Q: What does DFT (PBEsol) give for Li₂Ca₄ZnCd [R-3m, rhombohedral]?
A: The unit-cell parameter a is 5.331 Å, the cell length c is 26.15 Å, the calculated density is 2.724 g/cm^3, the average nearest-neighbor distance is 3.226 Å, the min. Ca–1NN distance is 3.196 Å and the longest Ca bond length in the first coordination shell is 3.768 Å.

Q: What does DFT (PBEsol) give for NaAg2Br2I [P3m1] (+1% biaxial strain in the (11-20) plane)?
A: The unit-cell parameter a is 4.229 Å, the cell length c is 10.08 Å, the calculated density is 5.651 g/cm^3, the average nearest-neighbor distance is 2.884 Å, the min. Na–1NN distance is 2.934 Å and the longest Na bond length in the first coordination shell is 3.220 Å.

Task: estimate the PBE+U result for CsPdNiF5 [Imma].
Answer: unit-cell parameter a 6.666 Å, unit cell dimension b 7.579 Å and cell length c 10.68 Å

Task: estimate the DFT (PBEsol) result for Zr₄Nb₂C₃N₃ [P-3m1, trigonal].
Answer: unit-cell parameter a 3.213 Å, cell length c 15.76 Å, calculated density 7.411 g/cm^3, average nearest-neighbor distance 2.257 Å, min. C–1NN distance 2.214 Å and longest C bond length in the first coordination shell 2.284 Å

Task: estimate the PBE+U result for Ba₃MnIrO₆ [R-3c, rhombohedral].
Answer: unit-cell parameter a 10.20 Å and cell length c 11.64 Å

Task: estimate the DFT (PBEsol) result for Zn₂SSe [P3m1, trigonal] (at 2 gigapascals).
Answer: unit-cell parameter a 3.845 Å, cell length c 6.328 Å, calculated density 4.955 g/cm^3, average nearest-neighbor distance 2.331 Å, min. Zn–1NN distance 2.300 Å and longest Zn bond length in the first coordination shell 2.424 Å

Q: What does DFT (PBE) give for SnGe₇Si₂ [R3m, rhombohedral]?
A: The unit-cell parameter a is 4.089 Å, the cell length c is 50.20 Å, the calculated density is 4.683 g/cm^3, the average nearest-neighbor distance is 2.476 Å, the min. Si–1NN distance is 2.426 Å and the longest Si bond length in the first coordination shell is 2.480 Å.

Q: What does DFT (PBE) give for SrPbF4 [R-3m] (+1% biaxial strain in the (0001) plane)?
A: The unit-cell parameter a is 4.239 Å, the cell length c is 20.31 Å, the calculated density is 5.845 g/cm^3, the average nearest-neighbor distance is 2.549 Å, the min. Sr–1NN distance is 2.521 Å and the longest Sr bond length in the first coordination shell is 2.575 Å.

Q: What does DFT (PBEsol) give for vacancy-ordered double perovskite Rb2TeCl6 [Fm-3m]?
A: The unit-cell parameter a is 10.22 Å, the calculated density is 3.182 g/cm^3 and the average nearest-neighbor distance is 2.784 Å.
Measurements on it find a = 10.233 Å (K2PtCl6 type, single crystal, Weissenberg and precession X-ray) and a density of 3.15 g/cm³ (K2PtCl6 type, 298 K, pycnometry).

Q: What does DFT (r2SCAN) give for Pb₆S₅Se [C2/m, monoclinic] (at 2 gigapascals)?
A: The unit-cell parameter a is 18.32 Å, the unit cell dimension b is 4.203 Å, the cell length c is 8.407 Å, the calculated density is 7.814 g/cm^3, the average nearest-neighbor distance is 2.946 Å and the min. Pb–1NN distance is 2.930 Å.

Task: estimate the DFT (PBEsol) result for Ta2WMo2 [C2/m] (+1.5% biaxial strain in the (001) plane).
Answer: unit-cell parameter a 13.28 Å, unit cell dimension b 4.564 Å, cell length c 2.741 Å, calculated density 14.90 g/cm^3, average nearest-neighbor distance 2.741 Å and min. Mo–1NN distance 2.741 Å

Q: What does DFT (PBEsol) give for Pt₇Si₄ [Imm2, orthorhombic]?
A: The unit-cell parameter a is 3.725 Å, the unit cell dimension b is 11.99 Å, the cell length c is 7.125 Å, the calculated density is 15.42 g/cm^3, the average nearest-neighbor distance is 2.420 Å and the min. Pt–1NN distance is 2.353 Å.

Q: What does DFT (PBEsol) give for BaSr2Nb3O9 [P4/mmm] (-0.75% biaxial strain in the (001) plane)?
A: The unit-cell parameter a is 4.010 Å, the cell length c is 12.17 Å, the calculated density is 6.238 g/cm^3, the average nearest-neighbor distance is 2.172 Å, the min. Sr–1NN distance is 2.811 Å and the longest Sr bond length in the first coordination shell is 2.845 Å.

Q: What does DFT (PBEsol) give for tetragonal PbTiO₃ [P4mm, tetragonal] (+1% strain applied along the [001] axis)?
A: The unit-cell parameter a is 3.867 Å, the cell length c is 4.248 Å, the calculated density is 7.923 g/cm^3, the average nearest-neighbor distance is 1.994 Å, the min. Pb–1NN distance is 2.491 Å and the longest Pb bond length in the first coordination shell is 2.786 Å.
In experiments on unstrained PbTiO3 (P4mm), the density is 7.9 g/cm³ (single crystal). In experiments on unstrained PbTiO3 (tetragonal perovskite, P4mm), a = 3.902, c = 4.143 Å.

Task: estimate the DFT (r2SCAN) result for WMo [Cmme, orthorhombic] (+2% equibiaxial strain in (100)).
Answer: unit-cell parameter a 3.116 Å, unit cell dimension b 4.570 Å, cell length c 9.128 Å, calculated density 14.30 g/cm^3, average nearest-neighbor distance 2.762 Å and min. Mo–1NN distance 2.761 Å

Task: estimate the DFT (LDA) result for Ba₃SrTa₂O₉ [P-3m1, trigonal] (-3% equibiaxial strain in (0001)).
Answer: unit-cell parameter a 5.697 Å, cell length c 7.841 Å, calculated density 7.576 g/cm^3, average nearest-neighbor distance 2.145 Å, min. O–1NN distance 1.889 Å and longest O bond length in the first coordination shell 2.083 Å
As measured, unstrained Ba3SrTa2O9 (P-3m1) has a = 5.95, c = 7.47 Å (powder).